Sr2Ca2Bi2O (space group No. 139); HSE06; volume: 28.8 Å³ per atom
ZrFe3Si2 (space group No. 12); r²SCAN; volume: 13.7 Å³ per atom
Si2(CN2)N2 (space group No. 5), no spin; r²SCAN; volume: 12.9 Å³ per atom
barium orthovanadate (Ba3V2O8) (space group No. 166); r2SCAN+rVV10; volume: 15.6 Å³ per atom [lab value: volume = 15.70 Å³/atom (diffraction)]
Au2GaAlO4 (space group P-3m1); r²SCAN; volume: 11.6 Å³ per atom
Y2GeSe (space group No. 166); r²SCAN; volume: 25.1 Å³ per atom
TaNbO2N2 (space group No. 4); r²SCAN; volume: 10.7 Å³ per atom
Sc4NiGe8 (space group No. 25); GGA-PBEsol; volume: 17.3 Å³ per atom
AgCuHgGeTe4 (space group No. 82); r2SCAN+rVV10; volume: 29.8 Å³ per atom
Nb2Mn3Si (space group No. 194); r²SCAN; volume: 13.7 Å³ per atom
Sc3MoN4 (space group No. 13); HSE06; volume: 10.8 Å³ per atom
O3-NaScO2 (space group R-3m); HSE06; volume: 11.7 Å³ per atom [lab value: volume = 11.77 Å³/atom (diffraction)]
CuNbO3 (space group No. 12); r2SCANh; volume: 13.7 Å³ per atom [lab value: volume = 13.54 Å³/atom (diffraction)]
ErZnAl (space group No. 194); r²SCAN; volume: 19.9 Å³ per atom
NbCoRu2 (space group No. 38); r²SCAN; volume: 13.9 Å³ per atom
ZrNbO4 (space group No. 12); r2SCAN+rVV10; volume: 11.7 Å³ per atom
tetragonal strontium nickel tungstate; r2SCAN+U; volume: 12.3 Å³ per atom [lab value: volume = 12.22 Å³/atom (diffraction)]
YFe2Ge2 (space group I4/mmm); r²SCAN; volume: 16.7 Å³ per atom
Cu2Sb-type manganese aluminum germanide (space group No. 129); r²SCAN; volume: 14.8 Å³ per atom [lab value: volume = 15.15 Å³/atom (diffraction)]
LiLuTeS (space group No. 160); r²SCAN; volume: 23.4 Å³ per atom
orthorhombic antiperovskite Ba3GeO; r²SCAN; volume: 31.1 Å³ per atom
Mg2MnSbO6 (space group No. 1); r2SCAN+U; volume: 10.6 Å³ per atom
lithium metagermanate (Li2GeO3) (space group No. 36); r²SCAN; volume: 10.6 Å³ per atom [lab value: volume = 10.66 Å³/atom (diffraction)]
Sc3SnO (space group No. 127); r²SCAN; volume: 17.7 Å³ per atom
SrSi2O5 (space group No. 64); r²SCAN; volume: 10.2 Å³ per atom
Ba4NdIr3O12 (space group C2/m); r²SCAN; volume: 15.2 Å³ per atom
Nb2Sb4O11 (space group No. 2); r²SCAN; volume: 14.9 Å³ per atom
Na5Tm4Si4O16F (space group I-4); r2SCAN+rVV10; volume: 11.5 Å³ per atom
Y5GaTe5 (space group No. 12); HSE06; volume: 31.3 Å³ per atom
scheelite-type CaZnF4; r²SCAN; volume: 12.7 Å³ per atom [lab value: volume = 13.00 Å³/atom (diffraction)]
PbSnSe2 (space group R-3m); r²SCAN; volume: 28.4 Å³ per atom
Ti6SiN4 (space group Cmcm); r²SCAN; volume: 11.1 Å³ per atom